CuO (space group P42/mmc), with +1% equibiaxial strain applied parallel to (001); revPBE+D3(BJ); mean density of states in a window of roughly ±0.4 eV centred on EF: 0.574 states/eV per atom
TaSiC2 (space group P3m1), Nb substituting for Ta, 1 in 9; GGA-PBEsol; mean density of states in a window of roughly ±0.4 eV centred on EF: 0.412 states/eV per atom
BRh (space group P63/mmc), C atom occupying a B lattice site (C_B), site fraction 1/16; GGA-PBEsol; mean density of states in a window of roughly ±0.4 eV centred on EF: 0.155 states/eV per atom
O4TiV (space group P-421m), Sb atom occupying a vanadium lattice site (Sb_V), site fraction 1/4; GGA-PBEsol; mean density of states in a window of roughly ±0.4 eV centred on EF: 0.330 states/eV per atom; spin polarization around the Fermi energy: 84.02 %; total spin magnetic moment of the cell: 3.998 Bohr magnetons; largest on-site spin moment: 1.303 Bohr magnetons
BFe2 (space group I4/mcm); r²SCAN; mean density of states in a window of roughly ±0.4 eV centred on EF: 0.467 states/eV per atom; spin polarization around the Fermi energy: -45.65 %; largest on-site spin moment: 2.440 Bohr magnetons; vs measured: ordered moment = 1.9 μB (tetragonal CuAl2-type, for Fe)
C3HfTa2 (space group C2/m), Nb atom occupying a Ta lattice site (Nb_Ta), site fraction 1/10; r²SCAN; mean density of states in a window of roughly ±0.4 eV centred on EF: 0.261 states/eV per atom
FeNi (space group Fmmm); r²SCAN; mean density of states in a window of roughly ±0.4 eV centred on EF: 0.723 states/eV per atom; spin polarization around the Fermi energy: -62.74 %; largest on-site spin moment: 2.927 Bohr magnetons; vs measured: Fe0.5Ni0.5 (alloy, Fm-3m): ordered moment = 2.54 μB (single crystal, for Fe, 300 K, disordered, neutron scattering)
MnB2 (space group P6/mmm), Zr substituting for Mn, 1 in 8; GGA-PBE; mean density of states in a window of roughly ±0.4 eV centred on EF: 0.334 states/eV per atom; spin polarization around the Fermi energy: -5.35 %; total spin magnetic moment of the cell: 2.76 Bohr magnetons; largest on-site spin moment: 2.288 Bohr magnetons
CGe2Si (space group P-4m2), Sb atom occupying a Si lattice site (Sb_Si), site fraction 1/8; GFN1-xTB (tight binding); mean density of states in a window of roughly ±0.4 eV centred on EF: 0.161 states/eV per atom
Sn2Ge3 (space group Cm), Sb substituting for Ge (site 5 of 6), 16.7% Sb; PBE+D3 (remark: doubtful); mean density of states in a window of roughly ±0.4 eV centred on EF: 0.280 states/eV per atom
MoNiP (space group P-62m), As atom occupying a P lattice site (As_P) (3-fold site), site fraction 1/9; r²SCAN; mean density of states in a window of roughly ±0.4 eV centred on EF: 0.649 states/eV per atom
MoS2Se2Ta (space group P3m1), P atom occupying a S lattice site (P_S) (next to 3 Ta), site fraction 1/8; optB88-vdW; mean density of states in a window of roughly ±0.4 eV centred on EF: 0.367 states/eV per atom
Nb2STe3, 2D slab; GGA-PBEsol; mean density of states in a window of roughly ±0.4 eV centred on EF: 0.700 states/eV per atom
MoSi4TiZr2 (space group Pm); GGA-PBEsol; mean density of states in a window of roughly ±0.4 eV centred on EF: 0.571 states/eV per atom
N5Nb4Ta (space group P-6m2), Bi atom occupying a Nb lattice site (Bi_Nb) (site 1 of 2), 8.33% Bi substitution; GGA-PBEsol; mean density of states in a window of roughly ±0.4 eV centred on EF: 0.200 states/eV per atom
C2CrMo (space group P63/mmc), neutral Cr vacancy (V_Cr), periodic cell with 32 atoms; r²SCAN+rVV10; mean density of states in a window of roughly ±0.4 eV centred on EF: 0.443 states/eV per atom
MoN (space group P63/mmc), O atom occupying a N lattice site (O_N), 25% O substitution; GGA-PBE; mean density of states in a window of roughly ±0.4 eV centred on EF: 0.590 states/eV per atom
NbS4Sn (space group P-3m1); optB88-vdW; mean density of states in a window of roughly ±0.4 eV centred on EF: 0.325 states/eV per atom
Sn2Si3C4Ge (space group Cm); r²SCAN+D3(BJ)-ATM; mean density of states in a window of roughly ±0.4 eV centred on EF: 0.095 states/eV per atom
Pt3Se5Te (space group Cm), neutral Se vacancy (V_Se) (site 5 of 5), periodic cell with 27 atoms; PBE+D3(BJ); mean density of states in a window of roughly ±0.4 eV centred on EF: 0.366 states/eV per atom
C2Nb2TaTi (space group P3m1), neutral Nb antisite on the Ta site (Nb_Ta), periodic cell with 24 atoms; GGA-PBEsol; mean density of states in a window of roughly ±0.4 eV centred on EF: 0.604 states/eV per atom
filled skutterudite Fe4LaP12, Ru atom occupying a Fe lattice site (Ru_Fe), 25% Ru substitution; SCAN; mean density of states in a window of roughly ±0.4 eV centred on EF: 0.244 states/eV per atom
NZr (space group P63/mmc), C atom occupying a N lattice site (C_N), 25% C substitution; revPBE; mean density of states in a window of roughly ±0.4 eV centred on EF: 0.280 states/eV per atom
NaTh3 (space group Pm-3m), neutral Na vacancy, 32-atom cell; r²SCAN; mean density of states in a window of roughly ±0.4 eV centred on EF: 1.376 states/eV per atom
CHf3N2 (space group P2/m), O atom occupying a N lattice site (O_N) (site 2 of 3), site fraction 1/8; GGA-PBEsol; mean density of states in a window of roughly ±0.4 eV centred on EF: 0.266 states/eV per atom
CdLiSn (space group P63/mmc), Zn atom occupying a Sn lattice site (Zn_Sn), 25% Zn substitution; GGA-PBE; mean density of states in a window of roughly ±0.4 eV centred on EF: 0.220 states/eV per atom
As3Sn4 (space group R-3m), Sb atom occupying an As lattice site (Sb_As) (site 1 of 2), site fraction 1/12; GGA-PBEsol; mean density of states in a window of roughly ±0.4 eV centred on EF: 0.353 states/eV per atom
PtSi4Ti2Zr (space group Pm), Al atom occupying a Si lattice site (Al_Si) (site 1 of 4), site fraction 1/16; GGA-PBEsol; mean density of states in a window of roughly ±0.4 eV centred on EF: 0.592 states/eV per atom
ThSc (space group P4/mmm); GGA-PBEsol (remark: doubtful); mean density of states in a window of roughly ±0.4 eV centred on EF: 1.316 states/eV per atom
AlB2-type ZrB2 (space group P6/mmm), Ta substituting for Zr, 1 in 8; MS2; mean density of states in a window of roughly ±0.4 eV centred on EF: 0.141 states/eV per atom
C2GeSi3 (space group P3m1), As atom occupying a Ge lattice site (As_Ge), site fraction 1/4; GGA-PBEsol; mean density of states in a window of roughly ±0.4 eV centred on EF: 0.244 states/eV per atom
Hf3NbN4 (space group Pm-3m); LDA; mean density of states in a window of roughly ±0.4 eV centred on EF: 0.387 states/eV per atom